Calculated properties

ZrTa5Al2C4 (space group P-3m1), Nb substituting for Ta (site 3 of 3), 1 in 20 by hybrid DFT (HSE06) → substitutional energy 0.11 eV
CdHg2S2Se (space group C2), neutral Cu interstitial, 24-atom cell by HSE06+D3(BJ) → calculated maximum gap around the Fermi energy 0.984 eV, calculated HOMO-LUMO gap 0.000 eV
MgHfAs2, (11-20) film, ~8 Å thick, indexed on the ordered crystal's axes, outermost As replaced by Bi by DFT (r2SCAN) → density of states within about 0.2 eV of the Fermi energy 0.318 states/eV per atom
half-Heusler TiPtGe (space group F-43m) by DFT (r2SCAN) → cell parameter a 5.950 Å; vs measured: a = 5.935 Å (powder, diffraction)